Simulation summary

Task: estimate the PET-OMAD-S (machine-learned potential) result for rhombohedral indium antimonide (InSb) (space group No. 166) (at a pressure of 2 GPa).
Answer: mean atomic volume 25 Å^3/atom
As measured, InSb (F-43m) at ambient pressure has a volume of 33.85 Å³/atom (diffraction).

Q: What does DFT (LDA) give for wurtzite Si0.5Ge0.5 (space group No. 186) (uniaxial [11-20] strain of -1.2%)?
A: The mean atomic volume is 20 Å^3/atom.

Q: What does DFT-r2SCAN give for rhombohedral CGeTa2 (space group No. 166)?
A: The mean atomic volume is 14 Å^3/atom.

Q: What does PW91 give for cubic GaSn2 (space group No. 225)?
A: The mean atomic volume is 28 Å^3/atom.

Task: estimate the DFT (LDA) result for orthorhombic ordered Sn0.25Si0.75 (space group No. 31).
Answer: mean atomic volume 22 Å^3/atom

Q: What does DFT-r2SCAN give for trigonal CdPbSe2 (space group No. 156)?
A: The mean atomic volume is 34 Å^3/atom.

Task: estimate the DFT-PBEsol result for orthorhombic O8PbSi2Sn (space group No. 44).
Answer: mean atomic volume 10 Å^3/atom

Task: estimate the DFT-r2SCAN result for monoclinic scandium oxide (Sc2O3) (space group No. 12).
Answer: mean atomic volume 12 Å^3/atom
Measurements on Sc2O3 (Ia-3) find a volume of 11.92 Å³/atom (diffraction).

Task: estimate the DFT-r2SCAN result for cubic LaNaO6Zr2 (space group No. 225).
Answer: mean atomic volume 14 Å^3/atom

Task: estimate the EAM (force field) result for orthorhombic Cu2FeMo (space group No. 47) (remark: doubtful: it relaxed to a cell whose proportions differ from the given one's by over 8%).
Answer: mean atomic volume 13 Å^3/atom

Q: What does DFT-PBEsol give for hexagonal CaCuP (space group No. 194) (remark: doubtful: the cell may not be fully relaxed)?
A: The mean atomic volume is 18 Å^3/atom.

Q: What does DFT-PBEsol give for rhombohedral zinc silicon nitride (ZnSiN2) (space group No. 160) ((10-10) in-plane biaxial strain of +1.5%)?
A: The mean atomic volume is 11 Å^3/atom.

Q: What does rev-vdW-DF2 give for monoclinic Ge2IrPt3Si2 (space group No. 6) ((001) in-plane biaxial strain of +2%)?
A: The mean atomic volume is 16 Å^3/atom.

Q: What does MACE-MPA-0 (machine-learned potential) give for trigonal ordered Sn0.25Si0.25Ge0.5 (space group No. 156)?
A: The mean atomic volume is 25 Å^3/atom.

Q: What does DFT-PBEsol give for Pb5C4Ge (space group R3m)?
A: The mean atomic volume is 21 Å^3/atom.

Q: What does DFT-PBEsol give for monoclinic O8SiTi3 (space group No. 5)?
A: The mean atomic volume is 22 Å^3/atom.

Q: What does MACE-MPA-0 (machine-learned potential) give for monoclinic Ge2HfO8Zr (space group No. 3)?
A: The mean atomic volume is 13 Å^3/atom.

Task: estimate the DFT-PBE result for tetragonal Cu4NiZn5 (space group No. 123) ((001) in-plane biaxial strain of -1.6%).
Answer: mean atomic volume 13 Å^3/atom

Q: What does r²SCAN+D3(BJ) give for trigonal MoNbS8W2 (space group No. 156) ((0001) in-plane biaxial strain of -1%)?
A: The mean atomic volume is 18 Å^3/atom.

Q: What does SCAN give for MgZn3O4 (space group Pmm2) (+1.5% biaxial strain in the (001) plane)?
A: The mean atomic volume is 12 Å^3/atom.

Q: What does SevenNet-0 (machine-learned potential) give for trigonal Ge2SeSn4Te5 (space group No. 156) ((0001) in-plane biaxial strain of -3%)?
A: The mean atomic volume is 30 Å^3/atom.

Q: What does GFN1-xTB (tight binding) give for monoclinic ordered Sn0.2Ge0.1Si0.7 (space group No. 8) ((010) in-plane biaxial strain of -1%)?
A: The mean atomic volume is 24 Å^3/atom.

Task: estimate the PET-OMAD-S (machine-learned potential) result for tetragonal KLiO (space group No. 139).
Answer: mean atomic volume 19 Å^3/atom

Task: estimate the DFT-PBEsol result for YBaCuCrO5 (space group P4mm).
Answer: mean atomic volume 12 Å^3/atom